First-principles data

* CuI [P3m1]: r2SCAN+D4 mean atomic volume 26.5 Å^3/atom [expt.: CuI (F-43m): volume 27.74 Å³/atom (diffraction)]
* bixbyite In$_{2}$O$_{3}$ [Ia-3]: r2SCAN meta-GGA mean atomic volume 13.1 Å^3/atom [expt.: volume 12.94 Å³/atom (diffraction)]
* InGaSe2 [P63mc]: r2SCAN+rVV10 mean atomic volume 26.8 Å^3/atom
* hexagonal Ba$_{3}$Ge$_{2}$C$_{6}$H$_{3}$ [P-6m2]: r2SCAN meta-GGA mean atomic volume 16.3 Å^3/atom